{"compound": "NbO2", "space_group": "I41/amd, #141", "method": "PBE", "volume [Å³ per atom]": 12.0, "experiment": "NbO2 (I41/a): volume 11.68 Å³/atom (diffraction)"}
{"compound": "GeSi2O6", "space_group": "C222, #21", "system": "[100] axis strained uniaxially by +1.6%", "method": "PBE", "energy relative to the unstrained cell [meV/atom]": 1.331, "uniaxial stress, positive in tension [GPa]": 1.948}
{"compound": "SnZnTe2", "space_group": "R-3m", "system": "at 1 GPa", "method": "MACE-MPA-0 (machine-learned potential)", "volume [Å³ per atom]": 27.4}
{"compound": "Pb2SnHfO6", "space_group": "R3m, #160", "system": "-4.5% strain along the [11-20] axis, no transverse cell relaxation", "method": "PBE", "mean distance to the nearest neighbour [Å]": 2.119, "shortest distance from O to its first shell of neighbours [Å]": 2.009, "longest distance from O to its first shell of neighbours [Å]": 2.145}
{"compound": "B2NP", "space_group": "P-6m2, #187", "method": "HSE06@PBE", "computed smallest direct gap [eV]": 0.802}
{"compound": "PtNiCo3", "space_group": "P3m1", "method": "EAM (force field)", "shear modulus (Hill average) [GPa]": 32.15, "Young's modulus (Hill average) [GPa]": 91.05, "elastic constant C11 [GPa]": 228.0, "elastic constant C12 [GPa]": 190.8, "elastic constant C13 [GPa]": 120.9, "elastic constant C33 [GPa]": 310.7}
{"compound": "SnSi4Ge5", "space_group": "I-4", "method": "PBEsol", "volume [Å³ per atom]": 22.5}
{"compound": "Cs2FeAsI", "space_group": "Ima2", "method": "LDA", "largest spin moment on one atom [μB]": 1.855}